Computed values

BiRuO3 (R3m, No. 160); SevenNet-0 (machine-learned potential); atomic volume 14 Å3/atom
LuBi2O4Cl (P4/mmm); PBE; lowest optical phonon frequency at Γ (imaginary shown as negative) 53.31 cm⁻¹; ε∞ (isotropic average) 5.445
Cu3NbSe2S2 (Cmm2, No. 35), +1% biaxial strain parallel to (001), zero out-of-plane strain; HSE06; calculated direct gap Eg,dir 2.877 eV
CdZn2Te3 (Cm), Cm order with 39% unlike pairs; PBE+D3(BJ) (remark: doubtful: it includes the strain energy of another functional's geometry); formation energy per atom -0.3 eV/atom
HAlO2 (Pnnm, No. 58); PBE+D3(BJ) (remark: without LO-TO splitting); highest Γ-point phonon frequency 1597 cm⁻¹ [experimental value: HAlO2 (boehmite, orthorhombic, Cmc21): highest zone-centre phonon = 3290 cm⁻¹ (powder, 300 K, FTIR)]
SnMo3Se8 (Imm2, No. 44); MACE-MPA-0 (machine-learned potential) (remark: doubtful: it includes the strain energy of another functional's geometry); formation energy per atom -0.4 eV/atom
CdSnI4, free-standing 2D crystal; SCAN (remark: doubtful: it includes the strain energy of another functional's geometry); formation energy per atom -0.7 eV/atom
LiSb2 (Cmcm, No. 63), (100) plane strained biaxially by +0.75%; PBEsol; atomic volume 24 Å3/atom
Pt3PdSi4 (Pm, No. 6), +1.5% uniaxial deformation along [100]; PET-OMAD-S (machine-learned potential); atomic volume 15 Å3/atom
ordered W0.25Mo0.75 (Cmmm, No. 65), -3% uniaxial deformation along [010]; EAM (force field); atomic volume 16 Å3/atom
V2MnFe (P4/mmm, No. 123); PBEsol; atomic volume 11 Å3/atom
CuPbSTe (R3m, No. 160); LDA (remark: without LO-TO splitting); highest Γ-point phonon frequency 334 cm⁻¹